Computed values

formula & symmetry & system & theory & remark & result & experiment \\
\hline
hexagonal cadmium telluride & - & (10-10) slab, 16.2 Å thick film & r²SCAN & doubtful: it includes the strain energy of another functional's geometry & surface energy per unit area 0.25 J m-2 & - \\
GeSiO4 & Cmmm & (010) surface, 12.3 Å film & PBE & - & calculated Eg 2.26 eV & - \\
Al8As3PSb4 & I-4m2 & - & PET-MAD-S 1.6 (machine-learned potential) & - & K0 59 GPa & - \\
ordered Mg₀.₇₅Zn₀.₂₅O & R-3m, no. 166 & (11-20) slab, 7.5 Å thick film & HSEsol & - & VBM depth below vacuum 5.50 eV & - \\
ordered GaP₀.₅As₀.₂₅Sb₀.₂₅ & P3m1, no. 156 & substitutional Se on the Sb site, substitution level 1/4 & LDA & doubtful: it includes the strain energy of another functional's geometry & substitution energy -0.49 eV & - \\
ScTaC2 & R-3m & - & PBE & - & mean density of states in a window of roughly ±0.4 eV centred on EF 0.154 states/eV per atom & - \\
rock-salt CsCl & Fm-3m & (110) surface, 7.3 Å film & PBEsol & - & VBM depth below vacuum 5.37 eV & CsCl (Pm-3m): ionisation energy = 7.71 eV (photoelectric threshold) \\
HfTaSe4 & - & sheet & r²SCAN & - & vacuum work function 4.96 eV & - \\
zinc metasilicate & C2/m, no. 12 & - & PBE & - & calculated Eg 2.71 eV & - \\
alpha-quartz SiO2 & P3221 & (0001) surface, 5.5 Å film & HSE06 & - & calculated smallest direct gap 5.142 eV & bulk SiO2 (P42/mnm): optical gap = 8.75 eV (single crystal, 290 K, optical absorption threshold) \\
ordered Ge₁.₅Sn₁.₅N₄ & P-6, no. 174 & - & PBEsol & - & V/N 14.2 Å^3/atom & - \\
Pt₃SSe₅ & Cm, no. 8 & two-dimensional structure, layer count 2 & PBE+D3(BJ) & doubtful & conduction band minimum below the vacuum level 4.77 eV & - \\
orthorhombic germanium selenide & - & two-dimensional structure, layer count 4 & LDA & - & conduction band minimum below the vacuum level 3.91 eV & GeSe (Pnma): electron affinity = 4.27 eV (ionisation energy less the band gap) \\
Au6CdZrSe4S2 & P1 & - & PBEsol & - & formation enthalpy -0.25 eV per atom & - \\
Na₂Cu₂TeO₆ & C2/m, no. 12 & substitutional P on the O site (4-fold site), substitution level 1/24 & r²SCAN & - & net spin magnetic moment per cell 1 Bohr magnetons; maximum local spin moment 0.650 Bohr magnetons & - \\
B2 AlNi & Pm-3m, no. 221 & (110) slab, 22.5 Å thick film & PBE & - & vacuum work function 4.77 eV & work function = 4.81 eV (CsCl structure (B2), (110) face, photoemission low-energy cutoff) \\
Si3C2Ge & C2221 & (110) surface, 13.6 Å film & PBE & - & calculated smallest direct gap 0.698 eV & - \\
TiSnS₂Te₂ & P3m1, no. 156 & neutral S monovacancy (next to 3 Ti), 24-atom supercell, referenced to the pure elements & PBE+D3(BJ) & - & formation energy 3.59 eV & - \\
Td-tungsten ditelluride & - & two-dimensional structure, layer count 2 & PBE+D3(BJ) & - & vacuum work function 4.35 eV & WTe2 (Pmn21): work function = 4.9 eV ((001) face, laser ARPES) \\
SnSi₂CGe₂ & P3m1, no. 156 & substitutional Bi on the Ge site (3-fold site), ε_biaxial = -2%, strain plane (0001) in the ordered-cell basis, doping level 1/8 & PBEsol & - & lattice constant a 3.716 angstrom; unit cell dimension c 9.576 angstrom; mean distance between the dopant and its 3 nearest neighbours 2.567 angstrom; ΔV_atom/V_atom 1.820 % & - \\
ScGa2AlN4 & P-42m & - & revTPSS & - & calculated widest gap in the density of states around EF 2.457 eV; calculated HOMO-LUMO gap 2.457 eV & - \\
platinum ditelluride & P-3m1, no. 164 & neutral antisite Te on the Pt sublattice, simulation box of 27 atoms & PBE & - & average outward breathing displacement of the defect's nearest neighbours 0.270 angstrom; maximum atomic displacement in the host lattice 0.271 angstrom & - \\
β-indium monoselenide & P6₃/mmc, no. 194 & two-dimensional structure, 1-layer slab & HSE06+D3(BJ)-ATM & - & calculated Eg 2.49 eV & bulk InSe (P63/mmc): band gap = 1.28 eV \\
ordered GeSe₀.₅Te₀.₅ & P2₁/m, no. 11 & two-dimensional structure, layer count 2 & rev-vdW-DF2 & - & mean nearest-neighbour (NN) spacing 2.683 angstrom & - \\
cristobalite-type boron phosphate & - & substitutional Sn on the P site, substitution level 1/5 & LDA & doubtful: it includes the strain energy of another functional's geometry & substitution energy 6.15 eV & - \\
ZrTaSi₄ & F222, no. 22 & - & PBEsol & - & V/N 15.2 Å^3/atom & - \\
TiW2NbSi4 & Pmm2 & neutral Ti-on-W antisite (next to 4 Nb, 6 Si and 2 W), 32-atom cell & r²SCAN & - & average outward breathing displacement of the defect's nearest neighbours 0.023 angstrom; maximum atomic displacement in the host lattice 0.060 angstrom & - \\
SrAlGe & P-6m2 & (11-20) surface, 10.7 Å film & r²SCAN+SOC & - & vacuum work function 3.72 eV & - \\
TaWMo₂Se₈ & Pmm2, no. 25 & neutral antisite W on the Mo sublattice (site 1 of 2), 24-atom supercell, referenced to the pure elements & optB88-vdW & doubtful: it includes the strain energy of another functional's geometry & formation energy 0.36 eV & - \\
ordered Hf₀.₅Zr₀.₅S₂ & P2₁/m, no. 11 & (010) slab, 7.5 Å thick film & HSE06 & - & VBM depth below vacuum 6.00 eV & - \\
ordered In₀.₈Al₀.₂As₀.₄Sb₀.₆ & Cm, no. 8 & neutral Al interstitial, simulation box of 30 atoms & PBEsol & - & maximum atomic displacement in the host lattice 1.375 angstrom & - \\
HfZrAl6 & Cmcm & - & MACE-MPA-0 (machine-learned potential) & - & modulus of rigidity (Hill average) 81.90 GPa; E_VRH 199.9 GPa; frequency of the highest optical mode at Γ in the computed cell 383.7 cm-1; ΔE_mix vs. I4/mmm ZrAl₃ and I4/mmm HfAl₃ -0.492 meV atom⁻¹; Voigt-Reuss-Hill Poisson ratio ν_VRH 0.220; speed of sound (longitudinal, polycrystalline) 6.588 km/s & - \\